| compound | space group | case | functional | remark | result | experiment |
|---|---|---|---|---|---|---|
| trigonal CoAgSn2 | P-3m1 | on the lattice of CoCuSn2 | vdW-DF | - | density of electronic states g(E) within roughly 0.2 eV on either side of the Fermi level 0.675 states/eV per atom; Fermi velocity averaged over the Fermi surface 5.304 10⁵ m/s | - |
| cubic Sc2Ti2O7 | Fd-3m | at 4 GPa | PET-MAD-S 1.6 (machine-learned potential) | - | V/N 10.5 Å³/atom | - |
| triclinic C6H14CuN4O12 | P-1 | - | HSE06+D3(BJ) | - | highest spin magnetic moment among all atomic sites 0.793 Bohr magnetons | - |
| chalcopyrite cadmium tin diphosphide | I-42d | -1.5% biaxial strain in the (001) plane | hybrid DFT (HSE06) | - | V/N 25.1 Å³/atom | - |
| trigonal KHgTlCl6 | P312 | - | TASK | doubtful | hole conductivity effective mass (directional harmonic mean) 4.315 mₑ | - |
| trigonal BaLuP2O8 | P-3m1 | +2% biaxial strain in the (0001) plane | DFT (r2SCAN) | - | lattice parameter a 5.464 angstrom; c lattice constant 7.440 angstrom; volumetric mass density 4.336 g/cm3; ⟨dNN⟩ 1.704 angstrom; shortest Lu nearest-neighbour distance 2.187 angstrom; longest center-to-vertex distance in the Lu coordination polyhedron 2.187 angstrom | - |
| tetragonal Mn2Ta2CSi2 | I4/mmm | - | DFT (r2SCAN) | doubtful | lowest optical phonon frequency at Γ (imaginary shown as negative) 108.2 1/cm | - |
| monoclinic C4H8Cl2N8Zn | P2_1/c | - | r2SCAN+D3(BJ) | - | hole conductivity effective mass (directional harmonic mean) 5.945 mₑ | - |
| orthorhombic Mg2TeO5 | Cmcm | - | DFT (r2SCAN) | - | hole conductivity effective mass (directional harmonic mean) 2.337 mₑ; median optical excitation energy 10.42 eV | - |
| Pb3Be2S5 | R3m | - | rev-vdW-DF2 | - | E_form -0.67 eV atom⁻¹ | - |
| In6WO12 | R-3 | - | mBJ | doubtful | conduction-band effective mass 2.77 mₑ | - |
| tetragonal calcium tin oxide | P4/mbm | - | DFT-PBEsol | - | V/N 12.6 Å³/atom | CaSnO3 (Pm-3m): volume 10.97 Å³/atom (diffraction) |
| FeCoPd4Ni10 | C2/m | +1% uniaxial strain along [010], other dimensions held | EAM (force field) | - | ΔE vs. the undeformed cell 0.860 meV atom⁻¹; stress along the uniaxial loading direction (positive for tension) 2.213 GPa | - |
| cubic Mg6SnO8 | Fm-3m | +1.5% biaxial strain in the (001) plane | hybrid DFT (HSE06) | - | calculated VBM–CBM gap 5.40 eV | - |
| RbKCdTe | F-43m | - | DFT-PBEsol | - | bulk modulus K 16 GPa | - |
| 6R-tantalum(IV) selenide | R3m | +1% uniaxial strain along [11-20] | rev-vdW-DF2 | - | density of electronic states g(E) within roughly 0.2 eV on either side of the Fermi level 0.630 states/eV per atom | - |
| rhombohedral RbNa2Ag3P2 | R-3m | - | PBEsol+D3 | - | E_form -0.26 eV atom⁻¹ | - |
| hexagonal HfNi7 | P-6m2 | - | MACE-MPA-0 (machine-learned potential) | - | C44 55.58 GPa; Poisson's ratio (Hill) 0.343; aggregate compressional wave velocity VP 5.088 km s⁻¹; vt (polycrystal) 2.489 km s⁻¹; Debye temperature from elastic constants 364.4 K | - |
| B20 manganese silicide | P2_13 | - | DFT-PBEsol | - | net spin moment 0.46 μB/atom | saturation moment per atom 0.2 μB (B20, spontaneous moment per Mn; helimagnetic in zero field) |
| rhombohedral Au6Ga | R-3 | at 5 GPa | DFT (r2SCAN) | - | V/N 16.9 Å³/atom | - |
| tetragonal Ni9GeSb2 | P4/mmm | -2% uniaxial strain along [001] | DFT (r2SCAN) | - | V/N 12.0 Å³/atom | - |
| tetragonal BeCdGe2As4 | I-4 | - | MACE-MPA-0 (machine-learned potential) | - | E_form -0.11 eV atom⁻¹ | - |
| Sr2AlNbO6 | Fm-3m | +0.75% biaxial strain in the (111) plane | r2SCAN+rVV10 | - | calculated lowest direct band-gap energy E_dir 3.430 eV | - |
| orthorhombic Zn2AsN3 | Cmc2_1 | - | MACE-MPA-0 (machine-learned potential) | - | E_form 0.03 eV atom⁻¹ | - |
| triclinic Cu2HgPbS3Se | P1 | P1 order with 50% unlike pairs | hybrid DFT (HSE06) | doubtful: it includes the strain energy of another functional's geometry | relative energy vs. Cm ordering 14.41 meV atom⁻¹ | - |
| hexagonal La2AsTe | P6_3/mmc | - | DFT-PBEsol | - | lowest optical phonon frequency at Γ (imaginary shown as negative) 53.54 1/cm | - |
| monoclinic AsTe | C2/c | at 3 GPa | r2SCAN+D3(BJ) | - | V/N 27.0 Å³/atom | - |
| cubic Pd7Sn | Fm-3m | - | MACE-MPA-0 (machine-learned potential) | - | V/N 16.1 Å³/atom | - |
| monoclinic C5H8NO3PTe | P2_1/c | - | DFT (LDA) | doubtful: it includes the strain energy of another functional's geometry | E_form -0.60 eV atom⁻¹ | - |
| Nb5Fe | C2/m | - | DFT (r2SCAN) | - | net spin moment 0.06 μB/atom | - |
| tetragonal AuAlOSe | P4/nmm | - | hybrid DFT (HSE06) | doubtful: it includes the strain energy of another functional's geometry | E_form -0.90 eV atom⁻¹ | - |
| cubic SbTe | Fm-3m | on the lattice of AsTe | vdW-DF3-opt2 | - | density of electronic states g(E) within roughly 0.2 eV on either side of the Fermi level 0.501 states/eV per atom; Fermi velocity averaged over the Fermi surface 15.53 10⁵ m/s | - |